[EAM (force field)] tetragonal Ag6Al [No. 139] (remark: without LO-TO splitting): highest optical phonon frequency at Γ = 243 cm-1
[DFT (PBEsol)] tetragonal ordered Hf2Ge0.5Si0.5 [No. 124], Ti_Hf center, substitution level 1/16: substitutional energy = 0.27 eV
[SG4] monoclinic Zr6C3N2 [No. 12], (110) surface plane, 4.7 Å thick: density of states N(E) averaged over approximately EF ± 0.2 eV = 0.604 states/eV per atom
[r2SCAN meta-GGA] cubic Ca2NH [No. 227]: crystallographic density Dx = 2.466 g/cm^3, mean nearest-neighbour distance = 2.467 Å, a-axis lattice constant = 10.08 Å, average distance d_avg from Ca to the 6 nearest atoms = 2.527 Å; vs lab value: a = 10.138 Å (295 K, X-ray powder diffraction)
[rVV10] B20 NiSi [No. 198], Sn_Ni center, substitution level 1/16: density of states N(E) averaged over approximately EF ± 0.4 eV = 0.367 states/eV per atom
[DFT (PBEsol)] orthorhombic Mg2CdS2Se [No. 36], (100) surface plane, 6.2 Å thick: calculated minimum direct band gap = 2.656 eV
[HSE06+D3(BJ)] HfSnS2Te2 [P3m1], neutral S vacancy (next to 3 Hf), 24-atom cell: density of states N(E) averaged over approximately EF ± 0.4 eV = 0.259 states/eV per atom
[PET-MAD-S 1.6 (machine-learned potential)] tetragonal AuAg2SiSe4 [No. 121]: Voigt–Reuss–Hill shear modulus = 11.33 GPa, Young's modulus (Voigt–Reuss–Hill average) = 31.75 GPa, c11 = 60.61 GPa, c12 = 49.37 GPa, c13 = 49.35 GPa, c33 = 65.64 GPa